Compound  Space group  Case  Method  Remark  Result  experiment
LaIn2Ga4  Cmm2, orthorhombic  -  GGA-PBEsol  doubtful: the cell and its end members may not have kept one structure  energy of mixing ΔE_mix (reference states: LaIn6 and LaGa6, both in space group P4/nbm) 35.76 meV/atom  -
sulvanite-type Cu3TaS4  P-43m, cubic  -  GGA-PBEsol  -  length of lattice vector a 5.441 Å  a = 5.514 Å (powder)
Mg4SnPbO8  F-43m, cubic  -  PBEsol+D3(BJ)  -  effective mass of electrons 0.17 m₀  -
HfNi  -  (010) film, about 15 Å thick, with Ti for the outermost Hf  PW91  -  density of states N(E) averaged over approximately EF ± 0.2 eV 0.922 states/eV per atom  -
HfSn2Se6  C2/m, monoclinic  -  optB88-vdW  doubtful: it includes the strain energy of another functional's geometry  formation enthalpy -0.65 eV per atom  -
MgZn5O6  P3m1, trigonal  Ag at the Zn position (site 2 of 5), substitution level 1/15  GGA-PBEsol  -  ΔE_sub 3.89 eV  -
RbZn4As3  P4/mmm, tetragonal  Ga at the Zn position, 6.25% Ga doping  r2SCAN meta-GGA  -  length of lattice vector a 4.205 Å; lattice parameter c 10.25 Å; average nearest-neighbor distance at the 4-coordinate dopant site 2.562 Å; volume change per atom 1.080 %  -
orthorhombic Ti3Sn  -  -  PW91  -  density of states N(E) averaged over approximately EF ± 0.2 eV 0.935 states/eV per atom  -
CoNiGeSi(010) surface  Pmc21, orthorhombic  5.7 Å thick film  DFT-LDA  -  surface energy 2.56 J/m²  -
VO2(B)  -  (100)-oriented surface, 11.5 Å thick film  GGA-PBE  -  density of states N(E) averaged over approximately EF ± 0.4 eV 0.414 states/eV per atom; spin polarization ratio near the Fermi energy 80.84 %; maximum atom-resolved spin moment 1.062 Bohr magnetons  -
Mg2GeSiN4  I-4, tetragonal  neutral missing Mg atom (site 2 of 2), supercell of 40 atoms  r2SCAN meta-GGA  -  net spin magnetisation per cell 2 Bohr magnetons; maximum atom-resolved spin moment 0.298 Bohr magnetons  -
α-Pt2Si  -  -  GGA-PBEsol  -  density of states N(E) averaged over approximately EF ± 0.2 eV 0.248 states/eV per atom; average vF 10.51 10⁵ m/s  -
orthorhombic CrB(001) surface  -  5.8 Å thick film  GGA-PBEsol  -  work function Φ 4.86 eV  CrB (Cmcm): work function = 3.03 eV (298 K)
GaInO3  R-3  -  revPBE  doubtful: it includes the strain energy of another functional's geometry  formation enthalpy -1.50 eV per atom  -
Si3H  P-3m1, trigonal  2D sheet, 2L  r2SCAN meta-GGA  -  ionization potential (IP) 4.78 eV  -
Hf3Zr2S5Te5  P3m1, trigonal  I at the Te position (site 3 of 5), 20% I doping  SCAN  -  density of states N(E) averaged over approximately EF ± 0.4 eV 0.314 states/eV per atom  -
theta-Al2O3(100) surface  -  17.4 Å thick film  HSE06@PBE  -  electron affinity χ 1.92 eV  Al2O3 (phase not stated): electron affinity = 1.92 eV
LiH  Fm-3m  (001) surface, 10.1 Å film  PBEsol+D3(BJ)  doubtful: it includes the strain energy of another functional's geometry  surface energy 0.77 J/m²  -
fcc Ir  Fm-3m  neutral C interstitial, 27-atom cell, from the pure elements  GGA-PBE  doubtful: it includes the strain energy of another functional's geometry  E_f 3.33 eV  -
SnSi7  P-43m, cubic  neutral antisite Sn on the Si sublattice (next to 4 Si), in the silicon-rich limit, using a cell of 32 atoms  r2SCAN meta-GGA  -  E_f -0.27 eV  -
HfTa2C3(001) surface  I4/mmm, tetragonal  20.2 Å thick film  GGA-PBEsol  -  surface energy 1.88 J/m²  -
B1 LiCl(110) surface  -  14.3 Å thick film  GGA-PBEsol  -  electron affinity χ 1.49 eV  -
Sc4Sb3AsSe8Te4  R3m, rhombohedral  -  PET-OMAD-S+D3(BJ) (machine-learned potential)  -  formation enthalpy -0.79 eV per atom  -
B2 NiGa  -  neutral missing Ni atom, in the gallium-rich limit, using a cell of 32 atoms  GGA-PBE  -  E_f -0.30 eV  -
Al4BP5  Cm, monoclinic  -  SevenNet-0 (machine-learned potential)  -  bulk modulus B 98 GPa  -
Cs2PtC2  P-3m1, trigonal  -  GGA-PBE  -  formation enthalpy -0.14 eV per atom  -
TiGeO4  P-421m  (001) surface, 11.8 Å film  r2SCAN meta-GGA  doubtful: it includes the strain energy of another functional's geometry  surface energy 2.14 J/m²  -
RhF3  R-3c, rhombohedral  neutral missing F atom, supercell of 32 atoms  GGA-PBE  -  net spin magnetisation per cell 1.001 Bohr magnetons; maximum atom-resolved spin moment 0.363 Bohr magnetons  -
SnSTe  P3m1, trigonal  Bi at the Te position (site 2 of 2), substitution level 1/8  rev-vdW-DF2  -  ΔE_sub -0.23 eV  -
hcp Rh(0001) surface  -  10.8 Å thick film  rSCAN  -  density of states N(E) averaged over approximately EF ± 0.2 eV 1.631 states/eV per atom  -
NaLiGa8  C2/m, monoclinic  neutral missing Ga atom (site 4 of 4), supercell of 30 atoms  r2SCAN+D4  -  density of states N(E) averaged over approximately EF ± 0.4 eV 0.254 states/eV per atom  -
La3YO6  P3m1  -  GGA-PBE  -  length of lattice vector a 3.877 Å; lattice parameter c 12.22 Å  -